trigonal yttrium oxyfluoride, (0001)-oriented surface, film thickness 6.3 Å
functional: PBE
conduction band minimum below the vacuum level: 1.10 eV

Te2GeO6 in P21/c, (010)-oriented surface, film thickness 10.3 Å
functional: HSE06@PBE
conduction band minimum below the vacuum level: 3.91 eV

rutile-type silica, (101)-oriented surface, film thickness 11.3 Å
functional: PBE+D4
conduction band minimum below the vacuum level: 3.36 eV
measured: SiO2 (phase not stated): electron affinity 0.9 eV

GST124 in R3m, isolated sheet, 1-layer slab
functional: LDA
remark: doubtful
conduction band minimum below the vacuum level: 4.90 eV

LiO4I in I41/a, sheet, 1 layer
functional: HSE06@PBE
conduction band minimum below the vacuum level: 5.14 eV

MoW2S6 in Cm, sheet, 1 layer
functional: HSE06@PBE
conduction band minimum below the vacuum level: 3.75 eV

TiCdCu2S4 in I-42m, (100)-oriented surface, film thickness 5.4 Å
functional: PBEsol
conduction band minimum below the vacuum level: 4.69 eV

β-lead(II) oxide in Pbcm, isolated sheet, 2-layer slab
functional: rev-vdW-DF2
conduction band minimum below the vacuum level: 2.53 eV

LiBGeO4 in I-4, (100)-oriented surface, film thickness 6.8 Å
functional: PBE
conduction band minimum below the vacuum level: 3.76 eV

Ga2Sc3N5 in I4/mmm, (110)-oriented surface, film thickness 8.8 Å
functional: LDA
conduction band minimum below the vacuum level: 3.61 eV

BeLiBO3 in P-1, (010)-oriented surface, film thickness 7.9 Å
functional: PBE
conduction band minimum below the vacuum level: 1.15 eV

1T-hafnium disulfide in P-3m1, isolated sheet, 2-layer slab
functional: rev-vdW-DF2
conduction band minimum below the vacuum level: 5.35 eV

SnSiGe2 in R3m, (11-20)-oriented surface, 6.2 Å slab, dangling bonds saturated with H
functional: PBEsol
conduction band minimum below the vacuum level: 3.42 eV

GaIn4As5 in Imm2, (100)-oriented surface, film thickness 8.6 Å
functional: HSE06
conduction band minimum below the vacuum level: 3.90 eV

tin disulfide, isolated sheet
functional: HSE06
conduction band minimum below the vacuum level: 4.91 eV

hexagonal sodium antimonide in P63/mmc, (0001)-oriented surface, film thickness 18.9 Å
functional: LDA
conduction band minimum below the vacuum level: 2.56 eV
measured: Na3Sb (P63/mmc): electron affinity 2.1 eV

Bi2Sb2Se3Te3, neutral Se vacancy defect (site 2 of 3) in a sheet, simulation box of 20 atoms
functional: HSE03
remark: doubtful
conduction band minimum below the vacuum level: 4.56 eV

MoWSe4 in Pmmn, isolated sheet, 2-layer slab
functional: PBEsol
conduction band minimum below the vacuum level: 3.88 eV

AsSbSTe2 in R3m, isolated sheet, 2-layer slab
functional: PBE0@PBE
conduction band minimum below the vacuum level: 3.76 eV

Ga2TeSe in P3m1, isolated sheet, 2-layer slab
functional: HSE06@PBE
remark: doubtful
conduction band minimum below the vacuum level: 4.21 eV

Cd2SSe in P3m1, (11-20)-oriented surface, film thickness 8.6 Å
functional: PBEsol
conduction band minimum below the vacuum level: 4.26 eV

zinc-blende ZnSe in F-43m, (110) surface, 5.9 Å film
functional: HSE06
conduction band minimum below the vacuum level: 3.42 eV
measured: electron affinity 4.12 eV ((110) face, photoemission ionisation energy minus band gap)

CdO in F-43m, (110) surface, 14.6 Å film
functional: HSE06
conduction band minimum below the vacuum level: 5.19 eV

Ag2BaS2 in P-3m1, (11-20)-oriented surface, film thickness 8.8 Å
functional: PBE
conduction band minimum below the vacuum level: 3.02 eV